First-principles data

Crystal; Symmetry; System; Theory; Remark; Result; lab value
SbAsP6; R3; -; MGGAC; -; average electron effective mass 0.74 mₑ; -
CuAs2Se; P3m1; atomically thin sheet, 1L; r2SCAN+D3(BJ); -; electronic density of states near the Fermi level (within about 0.2 eV) 0.465 states/eV per atom; -
B11 TiAu; P4/nmm; Y_Ti, 1 of 16 replaced; MS1; doubtful: it includes the strain energy of another functional's geometry; substitution energy E_sub 0.82 eV; -
CaTa3O8; Cm; -; mBEEF; -; electronic density of states near the Fermi level (within about 0.4 eV) 0.242 states/eV per atom; -
pyrochlore Gd2Sn2O7; -; P_O (next to 4 Gd), 1 of 28 replaced; r2SCAN; -; "theoretical widest band gap in the vicinity of the Fermi level 2.010 eV; theoretical energy gap between occupied and unoccupied states 0.000 eV"; undoped Gd2Sn2O7 (Fd-3m): band gap = 4.9 eV (experimental value quoted from Pei et al.)
LiInF3; -; (001) thin film, approximately 13 Å thick, indexed in the ordered unit cell, with Ga on the outermost In sites; PBEsol; -; "mean NN distance 1.901 angstrom; vertical distance between the top and bottom atoms 11.57 angstrom; first-neighbor distance from a substitutional site to the film's host atoms 1.803 angstrom"; -
MoRu6Al5 (001) surface; Immm; 12.7 Å thick film; r2SCAN+D3(BJ); -; surface energy σ 2.86 J m⁻²; -
Ag8In (100) surface; I4/mmm; 17.3 Å thick film; vdW-DF2; doubtful; electronic density of states near the Fermi level (within about 0.2 eV) 0.259 states/eV per atom; -
ZrFeCo4; F-43m; -; HSE06; doubtful: the average over energy may be far from the value at the Fermi level itself, and can even change the other way; "electronic density of states near the Fermi level (within about 0.4 eV) 0.403 states/eV per atom; spin polarisation near the Fermi level -10.34 %"; -
TiNb3CN3; R3m; (11-20) surface, 7.7 Å film; r2SCAN; -; "mean NN distance 2.047 angstrom; film thickness (nucleus to nucleus) 6.566 angstrom; separation of the closest pair of atoms 1.912 angstrom"; -
Bi2O2Se; I4/mmm; Cr_Bi, 1 of 10 replaced; PBEsol; doubtful: the result may have an error that comes from the set-up or the analysis; maximum local spin moment 2.437 μB; -
Ti3Ta4VC4; P3m1; Hf substituting for Ti (site 1 of 3), 1 in 12; OFR2; -; electronic density of states near the Fermi level (within about 0.4 eV) 0.618 states/eV per atom; -
ScFeCo2C; P4/mmm; neutral Co vacancy, 30-atom cell; r2SCAN+rVV10; doubtful; "electronic density of states near the Fermi level (within about 0.4 eV) 0.544 states/eV per atom; spin polarisation near the Fermi level -5.76 %; total spin moment per cell 12.14 μB; maximum local spin moment 1.794 μB"; -
SrGaSb (110) surface; Pnma; 8.3 Å thick film; AM05; -; theoretical Eg 0.00 eV; -
chalcopyrite AgAlSe2; -; In_Al, 1 of 10 replaced; HSE06; doubtful: it includes the strain energy of another functional's geometry; substitution energy E_sub 0.94 eV; -
Rb2RuCl5Br (100) surface; I4mm; 14.1 Å thick film; r2SCAN; -; "mean NN distance 2.599 angstrom; film thickness (nucleus to nucleus) 13.90 angstrom; separation of the closest pair of atoms 2.311 angstrom"; -